* Co3BiO8 [R-3m], at 20 GPa: PET-OMat-S (machine-learned potential) cell volume per atom 10.3 Å3/atom
* KRbU2O6 [Fm-3m], [111] axis strained by +3%, remaining dimensions unchanged: PBEsol net magnetic moment μ 0.20 μB/atom
* LaNiRhSn2 [P4/nmm], ε_biax = -4.5% in the (001) plane: r2SCAN cell volume per atom 20.1 Å3/atom
* HfZr2Pd4As4 [Pm], +2.25% uniaxial strain along [001]: HSE06 (remark: doubtful: the average over energy may be far from the value at the Fermi level itself, and can even change the other way) density of states N(E) averaged over approximately EF ± 0.4 eV 0.118 states/eV per atom
* double perovskite Sr2AlTaO6 [Fm-3m], [110] axis strained uniaxially by -1%: HSE06 onset of the high-absorption region (α ≥ 10/μm) 5.511 eV, optical reflectivity at a wavelength of 589 nm 11.62 %, RI at 589 nm 2.035, k (589 nm) 0.000, RI at 193 nm 2.433, k (193 nm) 1.631
* orthorhombic perovskite MgTiO3 [Pnma]: r2SCAN B0 201 GPa [measured: MgTiO3 (R-3): bulk modulus = 161 GPa (single crystal, high-pressure single-crystal X-ray diffraction)]
* CS2 [Cmce]: HSE06+D3 cell volume per atom 29.6 Å3/atom
* Mg2HgSnSe4 [Pmm2]: PBEsol θD from the mean sound velocity 253.4 K